Calculated properties

r²SCAN+rVV10 run on Zr3TeSe2 (space group R32) finished: heat of formation = -1.38 eV/atom
DFT-r2SCAN run on half-Heusler TaFeSb, (111) plane strained biaxially by +0.8% finished: E_strained − E_unstrained = 2.084 meV/atom, half-trace of the in-plane stress tensor (compression negative) = 2.456 GPa
PET-OMAD-S (machine-learned potential) run on LiRbS (space group P42/mmc) finished: heat of formation = -0.84 eV/atom
PET-OMat-S (machine-learned potential) run on Co2AlSi2 (space group P-3m1), (10-10) plane strained biaxially by -0.75% finished: E_strained − E_unstrained = 1.711 meV/atom, half-trace of the in-plane stress tensor (compression negative) = -2.902 GPa
BEEF-vdW run on Zr3S5Te (space group P3m1) finished: density of states within about 0.2 eV of the Fermi energy = 0.244 states/eV per atom
SOGGA run on fluorite-type CoSi2 (space group Fm-3m) finished: mean atomic volume = 12.4 Å³ per atom; vs expt.: volume 12.87 Å³/atom (diffraction)
PET-OMat-S+D3(BJ) (machine-learned potential) run on ordered Mg0.5Zn0.5O (space group R3m), uniaxially strained by -3% along [11-20] finished: mean atomic volume = 11.9 Å³ per atom
DFT-PBEsol run on PtAgCuAl (space group P42/mmc) (remark: doubtful) finished: cell length c = 7.154 Å
DFT-r2SCAN run on PdPt3Ge4 (space group Pm) finished: mean bond length at the Pt site for 10-fold coordination = 2.748 Å, mean bond length at the Pd site for 10-fold coordination = 2.748 Å
DFT-r2SCAN run on SrPt2Zn3 (space group P6/mmm) finished: ρ_0λ along c = 7.067 10⁻¹⁶ Ω m²
DFT-r2SCAN run on BaZn (space group R-3m) finished: calculated energy gap = 0.00 eV
DFT-PBEsol run on CaMg2WO6 (space group R3) finished: ε(0) = 15.3